In the lab, Si (Fd-3m) shows a volume of 20.02 Å³/atom (diffraction). Calculations on elemental silicon with DFT-PBEsol yield a cell volume per atom of 20.1 Å^3/atom.
With DFT-PBEsol, we obtain for TaNbO5 (Cm, #8) a cell volume per atom of 13.8 Å^3/atom.
Calculations on Ga2Sc3AlB2N8 (C2, #5) with DFT-PBE yield a cell volume per atom of 10.6 Å^3/atom.
With DFT-PBEsol, we obtain for VMnB (Fmmm, #69) a cell volume per atom of 9.3 Å^3/atom.
Experimentally, YTaO4 (P2/c) has a volume of 12.25 Å³/atom (diffraction). With SevenNet-l3i5 (machine-learned potential), we obtain for YTaO4 (I-4m2) a cell volume per atom of 15.1 Å^3/atom.
With rev-vdW-DF2, we obtain for B20 RuGe (P2_13, #198) a cell volume per atom of 14.8 Å^3/atom.
Calculations on LaYAl2O6 (R32, #155) with DFT-PBE yield a cell volume per atom of 10.8 Å^3/atom.
With DFT-PBEsol, we obtain for MnCoNi6 (P4/mmm, #123) a cell volume per atom of 10.6 Å^3/atom.